With DFT-LDA, we obtain for AlZnAgSc in F4̄3m a Poisson's ratio νH in the Hill approximation of 0.337, a longitudinal wave velocity of the polycrystalline aggregate of 5.089 km s⁻¹, a polycrystalline shear wave velocity of 2.522 km s⁻¹ and a Debye temperature ΘD from the average sound velocity of 334.5 K.

With DFT-LDA, we obtain for Al₂RuRh in Fm3̄m (in the RhCoAl₂ lattice) (remark: without LO-TO splitting) a top zone-centre optical mode of 391 cm-1.

With PET-OMAD-S (machine-learned potential), we obtain for Sn₂GeSi₇ in R3m a lowest zone-center optical phonon frequency (negative if imaginary) of 41.61 cm-1, a directionally averaged lattice thermal conductivity κL at 300 K of 26.48 W m⁻¹ K⁻¹, an in-plane (⊥ c) lattice thermal conductivity at 300 K of 32.23 W m⁻¹ K⁻¹, a lattice thermal conductivity in the c direction at 300 K of 14.97 W m⁻¹ K⁻¹ and an average κL at 300 K (isotopically pure) of 29.31 W m⁻¹ K⁻¹.

With PET-OMAD-S (machine-learned potential), we obtain for Mg₄Rb₂KCsSb₄ in I4mm a volume of 33.2 A^3/atom.

Calculations on Al₇Ni in Fm3̄m (in the TiAl₇ lattice) with DFT (PBEsol) (remark: doubtful: the k-mesh, or the interpolation on it, may be too coarse) yield an average DOS within approximately ±0.2 eV of the Fermi level of 0.489 states/eV per atom.

Calculations on PbGeCl2I2 in P-1 with rVV10 yield a volume of 34.1 A^3/atom.

With DFT (PBEsol), we obtain for niobium nitride in I4₁md (ε_biax = +1.2% in the (001) plane) a lowest zone-center optical phonon frequency (negative if imaginary) of 218.5 cm-1.

With SevenNet-l3i5 (machine-learned potential), we obtain for MgGaP in P4/nmm a bulk modulus K of 54 GPa.

With HSE06 hybrid DFT, we obtain for Zr2NiAs4 in P-4m2 (remark: without LO-TO splitting) a top zone-centre optical mode of 310 cm-1.

Calculations on MgSr₃N in Pm3̄m with WC yield a formation energy of -0.33 eV atom⁻¹.

With DFT (PBEsol), we obtain for MgBa₂O₂I₂ in I4/mmm a volume of 25.2 A^3/atom.

With DFT (PBEsol), we obtain for CoPtSi4 in P4/mmm (at 6 GPa) a calculated band-gap energy of 0.00 eV.

With rVV10, we obtain for Zr2SnPtTe8 in P3m1 a formation energy of -0.52 eV atom⁻¹.

Calculations on Zn₃Zr in P6₃/mmc with vdW-DF-cx yield an average DOS within approximately ±0.2 eV of the Fermi level of 0.414 states/eV per atom.

With HSE06 hybrid DFT, we obtain for Fr3CsBr4I4 in Amm2 a mass density of 4.014 g/cm3, an average nearest-neighbor distance of 3.163 Å, a lattice constant a of 7.572 Å, a b-axis lattice constant of 7.572 Å, a lattice parameter c of 23.51 Å and an average distance from the I site to its first coordination shell of 3.120 Å.

Calculations on GaInTe₂ in P3m1 (under biaxial strain of +2.4% in the (0001) plane, other dimensions fixed) with HSE06+D3(BJ) yield a calculated band-gap energy of 0.50 eV.

Experimentally, unstrained Bi2O2Se (I4/mmm) has a volume of 18.49 Å³/atom (diffraction). With r2SCAN meta-GGA, we obtain for bismuth oxyselenide in I4/mmm (uniaxial strain ε = +0.5% along [001]) a volume of 18.7 A^3/atom.

With r2SCAN meta-GGA, we obtain for GaFrS₂ in C2/c an ε(0) of 7.7.

With GFN1-xTB (tight binding), we obtain for Al₃InP₄ in P4̄3m a volume of 22.7 A^3/atom.

Calculations on Ca2TiSnO6 in Fm-3m with MS2 yield a formation energy of -2.80 eV atom⁻¹.

Calculations on BiCd₂Ag₃O₆ in C2/m with LAK (remark: doubtful: it includes the strain energy of another functional's geometry) yield a formation energy of -0.94 eV atom⁻¹.

With DFT (PBEsol), we obtain for Pb₇S₅Se₂ in R3m an electron effective mass of 0.60 m0.

Calculations on Zr₂HfSc in P4/mmm with r2SCAN meta-GGA yield a volume of 23.2 A^3/atom.

Calculations on V₄WMn in F4̄3m with r2SCAN meta-GGA yield a lattice constant a of 6.935 Å, a mass density of 8.812 g/cm3 and an average nearest-neighbor distance of 2.585 Å.